Computed values

In7Te10 (space group R32), I substituting for Te (site 2 of 5), 1 in 20 by AM05 (remark: doubtful: it includes the strain energy of another functional's geometry) -> ΔE_sub 0.19 eV
tetragonal scheelite BVO(001) surface, 11.6 Å thin film by DFT-r2SCAN -> IP 7.46 eV
tetragonal tungsten molybdenum oxide (W3MoO12) (space group P4), N_O (site 4 of 6), x_N = 8.33% by DFT-PBE -> calculated HOMO-LUMO gap 0.000 eV
orthorhombic dihafnium sulfide (space group Cmcm), Cl_S, (11-20)-oriented, in-plane biaxial strain of -0.75%, 1 of 8 sites doped by DFT-PBE -> lattice parameter a 3.401 Å, length of lattice vector b 5.814 Å, lattice constant c 11.70 Å, mean dopant-site bond length (CN = 6) 2.669 Å, relative change in mean atomic volume -0.145 %
orthorhombic Cu2KNaS8Y4 (space group Amm2) by DFT-PBEsol -> atomic volume 21.4 Å^3/atom
rhombohedral ClHLi2(10-10) surface (space group R-3m), 6.7 Å thin film by revPBE+D3(BJ) (remark: doubtful: it includes the strain energy of another functional's geometry) -> surface energy per unit area 0.68 J m-2
monoclinic magnesium metasilicate(100) surface (space group C2/m), 12.6 Å thin film by PBE+D3(BJ) -> calculated energy gap 4.45 eV; vs experiment: bulk MgSiO3 (enstatite, Pbca): band gap 8.8 eV (300 K, normal-incidence specular reflectance)
Si2GeN4 (space group P21/m), O substituting for N (site 2 of 4), 1 in 16 by revPBE+D3(BJ) -> calculated largest energy gap near the Fermi level 3.189 eV, calculated HOMO-LUMO gap 0.000 eV
Al2GaF9 (space group P-3m1) by DFT-PBEsol -> atomic volume 12.3 Å^3/atom
RbAsO3 (space group Pm-3m) by DFT (LDA) -> B0 131 GPa
hexagonal silicon carbide(10-10) surface (space group P63/mmc), 9.9 Å thin film by DFT-PBEsol -> surface energy per unit area 3.31 J m-2; vs experiment: SiC (hexagonal, P63mc): mean surface energy 3 J/m²
rhombohedral KNN (space group R3) by DFT-PBEsol (remark: doubtful) -> hole effective mass mh* harmonically averaged over directions 1.690 mₑ
monoclinic Mo3S5TaTe3 (space group Pm) by DFT (LDA) -> DOS near EF (about ±0.4 eV) 0.303 states/eV per atom
cubic beryllium cobalt nickel germanide (BeCoNiGe) (space group F-43m) by MACE-MPA-0 (machine-learned potential) -> Hill-averaged shear modulus GH 65.57 GPa, Young's modulus (Voigt–Reuss–Hill average) 177.2 GPa, C11 243.4 GPa, C12 176.5 GPa, C44 102.6 GPa, Voigt-Reuss-Hill Poisson ratio ν_VRH 0.351
hexagonal H6LaO6Y (space group P-6), neutral Va_H (site 2 of 2), pure-element reservoirs, 28-atom supercell by SevenNet-l3i5 (machine-learned potential) -> defect formation enthalpy ΔHf 2.52 eV
hexagonal magnesium zinc selenide (MgZnSe2) (space group P63mc), (10-10) slab, 7.2 Å thin film by GLLB-SC -> calculated minimum vertical band gap 3.623 eV
CaAl2Si2 (space group P-3m1), neutral Ca vacancy, under +1% of biaxial strain in the (0001) plane, 30-atom cell by DFT-PBE -> DOS near EF (about ±0.4 eV) 0.247 states/eV per atom
orthorhombic Au-Cu-Sn compound AuCuSn8 (space group C222) by DFT-PBE -> atomic volume 25.5 Å^3/atom
zinc blende aluminum antimonide(110) surface, 13.1 Å thin film by DFT-PBE -> IP 4.82 eV; vs experiment: ionisation energy 5.22 eV ((110) face)
trigonal AlGa2PSb2(11-20) surface (space group P3m1), 6.3 Å thin film by RPBE (remark: doubtful: it includes the strain energy of another functional's geometry) -> surface energy per unit area 0.38 J m-2
trigonal platinum nickel silicide (PtNiSi) (space group P3m1), (11-20) slab, 7.8 Å thin film by PET-OMat-S (machine-learned potential) -> surface energy per unit area 1.61 J m-2
Sc4InN5 (space group C2/m), neutral Sc vacancy (site 2 of 2), 30-atom cell, from the pure elements by DFT-PBE -> defect formation enthalpy ΔHf 9.00 eV
monoclinic Ni-Fe compound NiFe(100) surface (space group C2), 6.0 Å thin film by DFT-r2SCAN -> DOS near EF (about ±0.2 eV) 0.672 states/eV per atom, maximum local spin moment 3.097 Bohr magnetons
cubic europium telluride(001) surface (space group Fm-3m), 15.9 Å thin film by DFT-PBEsol (remark: doubtful) -> DOS near EF (about ±0.2 eV) 0.745 states/eV per atom, near-EF spin polarization 84.11 %
PtSSe (space group P3m1), Bi substituting for Pt (next to 6 Se), 1 in 8 by vdW-DF-cx (remark: doubtful) -> net spin magnetization integrated over the cell 0.001 Bohr magnetons, maximum local spin moment 0.000 Bohr magnetons
monoclinic sodium aluminum phosphide (Na3AlP2) (space group C2/c), neutral Va_Na (6-fold site), pure-element reservoirs, 24-atom supercell by LAK (remark: doubtful: it includes the strain energy of another functional's geometry) -> defect formation enthalpy ΔHf 1.93 eV
YScIn2N4 (space group C2/m) by DFT-PBE -> atomic volume 13.1 Å^3/atom
WSiC2 (space group P3m1) by DFT (LDA) (remark: doubtful: it includes the strain energy of another functional's geometry) -> formation energy from the elements 0.30 eV atom⁻¹
tetragonal B2NbO8Ta (space group I-4m2) by DFT-PBEsol -> formation energy from the elements -2.74 eV atom⁻¹
CdI2-type cobalt dioxide, N_O, site fraction 1/18 by rev-vdW-DF2 -> DOS near EF (about ±0.4 eV) 0.871 states/eV per atom, near-EF spin polarization -33.86 %, net spin magnetization integrated over the cell 5.811 Bohr magnetons, maximum local spin moment 0.563 Bohr magnetons
orthorhombic titanium platinum nickel silicide (Ti2PtNiSi2) (space group Pmc21) by PET-OMat-S+D3(BJ) (machine-learned potential) -> B0 193 GPa
gamma′-Co3Ta by LDA (VWN) -> DOS near EF (about ±0.2 eV) 0.997 states/eV per atom, ⟨vF⟩ 2.592 10⁵ m/s